{"formula": "MgZn3O4", "sg": "R-3m", "xc": "r2SCAN", "volume [Å³/atom]": 9.6}
{"formula": "Na2CdTe2", "sg": "P3m1", "xc": "PBEsol", "volume [Å³/atom]": 29.9}
{"formula": "Na2YGaS4", "sg": "I-4", "xc": "r2SCAN+D3(BJ)", "remark": "doubtful: it relaxed to a cell whose proportions differ from the given one's by over 8%", "volume [Å³/atom]": 24.8}
{"formula": "Sr2AgAuO4", "sg": "C2/m", "xc": "TPSSh", "volume [Å³/atom]": 15.7}
{"formula": "W4S5Se3", "sg": "P3m1", "xc": "r2SCAN+D3(BJ)", "volume [Å³/atom]": 18.9}
{"formula": "La4Mg3Ga", "sg": "R-3m", "case": "at 3 GPa", "xc": "HISS", "volume [Å³/atom]": 28.4}
{"formula": "Mg4Si3GeN8", "sg": "P1", "case": "-1.2% uniaxial strain along [010]", "xc": "PBEsol", "volume [Å³/atom]": 10.9}
{"formula": "cubic CdS", "sg": "F-43m", "case": "+3% biaxial strain in the (111) plane", "xc": "Stillinger-Weber (force field)", "volume [Å³/atom]": 26.0, "lab value": "unstrained CdS (F-43m): volume 24.81 Å³/atom (diffraction)"}
{"formula": "Sc3Si", "sg": "P63/mmc", "xc": "r2SCAN", "volume [Å³/atom]": 19.9}
{"formula": "Na4Br2IClF4", "sg": "Amm2", "xc": "r2SCAN+SOC", "volume [Å³/atom]": 20.4}
{"formula": "YLa", "sg": "P-3m1", "xc": "PET-OMAD-S (machine-learned potential)", "volume [Å³/atom]": 32.7}
{"formula": "ZnAl4As4S", "sg": "R3m", "xc": "AM05", "volume [Å³/atom]": 22.3}
{"formula": "LaNbO4", "sg": "Cmc21", "xc": "LDA", "volume [Å³/atom]": 13.3, "lab value": "LaNbO4 (C2/c): volume 13.95 Å³/atom (diffraction)"}
{"formula": "Ba2Nb2O7", "sg": "C2/m", "case": "-3% uniaxial strain along [010]", "xc": "LDA", "volume [Å³/atom]": 19.1}
{"formula": "CsSr2O6I", "sg": "R-3", "xc": "PBEsol+D3(BJ)", "volume [Å³/atom]": 17.0}
{"formula": "CrPt", "sg": "P4/mmm", "xc": "r2SCAN-L", "remark": "not the ground state", "volume [Å³/atom]": 13.7}
{"formula": "Mg3AgZn2", "sg": "P4/mmm", "xc": "PBEsol", "volume [Å³/atom]": 17.4}
{"formula": "CdHg3SeTe3", "sg": "R3m", "xc": "optB88-vdW", "volume [Å³/atom]": 35.7}
{"formula": "Cd3S2Te", "sg": "Cmc21", "xc": "r2SCAN", "volume [Å³/atom]": 28.3}
{"formula": "Pd2CuIn", "sg": "P4/mmm", "xc": "PET-OMAD-S (machine-learned potential)", "volume [Å³/atom]": 15.0}
{"formula": "Pb2SnSe2Te", "sg": "Immm", "xc": "HSE12s", "volume [Å³/atom]": 30.2}
{"formula": "MgIr4Zn2Ga", "sg": "P4/mmm", "xc": "HSE06", "volume [Å³/atom]": 13.8}
{"formula": "CrSi2", "sg": "Fddd", "xc": "GAM", "volume [Å³/atom]": 11.0, "lab value": "CrSi2 (P6422): volume 12.02 Å³/atom (diffraction)"}
{"formula": "AlPS2Se2", "sg": "P1", "xc": "PBEsol", "volume [Å³/atom]": 23.8}
{"formula": "Ag2ScGaSe2Te2", "sg": "C2", "xc": "PBEsol", "volume [Å³/atom]": 28.0}
{"formula": "GaAl3N4", "sg": "P3m1", "case": "+0.75% uniaxial strain along [0001]", "xc": "CHGNet 0.3.0 (machine-learned potential)", "volume [Å³/atom]": 10.9}
{"formula": "CrF6", "sg": "R-3", "case": "at 1 GPa", "xc": "vdW-DF3-opt2", "volume [Å³/atom]": 12.0}
{"formula": "Li2GeSSe2", "sg": "Imm2", "xc": "PBEsol", "volume [Å³/atom]": 21.8}
{"formula": "Nb10PbSi", "sg": "C2/m", "xc": "PBEsol", "volume [Å³/atom]": 17.6}
{"formula": "NbCoPd", "sg": "Imm2", "xc": "SCAN+rVV10", "volume [Å³/atom]": 14.2}
{"formula": "PtAl4Si", "sg": "P4/mmm", "xc": "mBEEF", "volume [Å³/atom]": 17.1}
{"formula": "Cd2SSe", "sg": "Pmc21", "xc": "PBEsol", "volume [Å³/atom]": 26.4}